HSE06 predicts that BCaGaO₄ in Ccc2, orthorhombic has a computed energy gap of 5.86 eV.

HSE06 predicts that NaOTl in C2/m, monoclinic has a computed energy gap of 1.30 eV.

r²SCAN gives AgHg₂InTe₄ in I-42m, tetragonal a computed energy gap of 0.00 eV.

PBEsol predicts that ordered Hf₀.₅Zr₁.₅N in P-3m1, trigonal has a computed energy gap of 0.00 eV.

r2SCANh gives Hg₈NiO₁₆Zn₇ in R-3m, rhombohedral a computed energy gap of 1.87 eV.

r2SCAN+rVV10 predicts that Al₆W in Cmcm, orthorhombic has a computed energy gap of 0.00 eV.

HSE06 predicts that AgCu₂PS₄ in Pmn2₁, orthorhombic has a computed energy gap of 2.44 eV.

DD-r2SCANH with spin-orbit coupling predicts that Bi₁₁O₃₈PSr₈ in P2, monoclinic has a computed energy gap of 2.38 eV.

r2SCAN+rVV10 gives KMo3Te3 in P63/m a computed energy gap of 0.00 eV.

GW (G₀W₀@r2SCAN) gives Hf3GeO8 in I-42m (start: r²SCAN) a computed energy gap of 6.92 eV.

DD-r2SCANH gives wadeite-type K₂O₉Si₃Ti a computed energy gap of 7.14 eV.

DD-r2SCANH with spin-orbit coupling predicts that CuCd2AlSeS3 in Cm has a computed energy gap of 2.44 eV.

HSE06 predicts that LaTe₂ in C2/m, monoclinic has a computed energy gap of 1.75 eV.

HSE06 gives N4S4O2 in P21/c a computed energy gap of 2.41 eV.

r²SCAN gives FeLaSi in P4/nmm, tetragonal a computed energy gap of 0.00 eV.

HSE06 gives Ba2Sc2O5 in Ima2 a computed energy gap of 4.20 eV.

DD-r2SCANH with spin-orbit coupling predicts that Br₄I₃Nb₃Se in P3m1, trigonal has a computed energy gap of 1.55 eV.

HSE06 predicts that LiN₂Ta in R-3m, rhombohedral has a computed energy gap of 2.13 eV.

HSE06 with spin-orbit coupling gives Ca5Ge3O11 in P-1 a computed energy gap of 5.19 eV.

an optimally tuned hybrid with spin-orbit coupling gives Cd₂Cl₆Sr in P-31m, trigonal a computed energy gap of 7.24 eV.

As measured, InSe (ε and β) has a band gap of 1.25 eV (298 K, direct, approximate). HSE06 gives InSe in R-3m a computed energy gap of 1.11 eV.

r²SCAN predicts that Al₃Ge₂O₁₄SbSr₃ in P321, trigonal has a computed energy gap of 4.36 eV.

HSE06 gives CuGa5O8 in F-43m a computed energy gap of 0.34 eV.

As measured, Al2BeO4 (Pnma) has a band gap of 9.0 eV (single crystal, 300 K, estimate from VUV reflection and luminescence excitation spectra). HSE06 predicts that olivine-type Al₂BeO₄ has a computed energy gap of 8.33 eV.